DFT results

Crystal	Space group	Case	Method	Remark	Atomic volume [Å³ per atom]	observed
hexagonal V4InAlC2	#187	under an applied pressure of 6 GPa	DFT (PBEsol)	-	12.0	-
triclinic TaVPt2Se8	#2	-	r²SCAN+rVV10	-	22.2	-
orthorhombic HfSb	#63	-	PET-OMat-S (machine-learned potential)	-	23.2	-
tetragonal LiZrNiIn	#129	-	DFT (r2SCAN)	-	17.0	-
CoNiFe6	Cmmm	-	MEAM (force field)	-	11.6	-
orthorhombic SnF3Br	#59	-	rev-vdW-DF2	-	20.2	-
tetragonal Sc3Rh2Pt	#123	-3% equibiaxial strain in (001)	HISS	-	16.8	-
tetragonal CsZn4N2As	#123	-	DFT (PBEsol)	-	17.1	-
hexagonal tungsten phosphide (WP)	#194	-	MS1	-	17.6	WP (Pnma): volume 14.39 Å³/atom (diffraction)
tetragonal ordered Sn0.2Si0.8	#141	-	r²SCAN+SOC	-	22.7	-
hexagonal KHgNO3Cl2	#194	-	SG4	doubtful: it relaxed to a cell whose proportions differ from the given one's by over 8%	21.2	-
NbTa5Mo6	Immm	-	PET-OMat-S (machine-learned potential)	-	16.9	-
monoclinic Sr2GaSiN	#11	-	PET-OMat-S (machine-learned potential)	-	23.5	-
orthorhombic ZrNiGe	#62	under uniaxial strain of +1% in the [100] direction	DFT (r2SCAN)	-	15.6	-
La5Ag4Cd	P4/mmm	-1% biaxial strain in the (001) plane	MACE-MPA-0 (machine-learned potential)	-	28.4	-
MoAs2	C2/m	+3.6% biaxial strain in the (001) plane	DFT (r2SCAN)	-	17.8	unstrained MoAs2 (C2): volume 16.77 Å³/atom (diffraction)
monoclinic C2As2O6S2	#15	under an applied pressure of 6 GPa	r²SCAN+D3(BJ)	-	13.0	-
chalcopyrite cadmium tin arsenide	#122	+1.5% equibiaxial strain in (001)	AM05	-	29.0	-
hexagonal In2CoSn	#194	-	SevenNet-l3i5 (machine-learned potential)	-	20.4	-
orthorhombic CoRuAg14	#65	-	PET-OMat-S (machine-learned potential)	-	17.2	-
orthorhombic MgZr4N5	#71	+1.5% equibiaxial strain in (001)	PET-OMAD-S (machine-learned potential)	-	11.8	-
cubic RhPtAgAl	#216	under an applied pressure of 15 GPa	r²SCAN+SOC	-	14.1	-
LaTa2Sn2	I4/mmm	-	DFT (r2SCAN)	-	24.1	-
tetragonal Ge4SSeTe2	#123	-	DFT (PBEsol)	-	23.2	-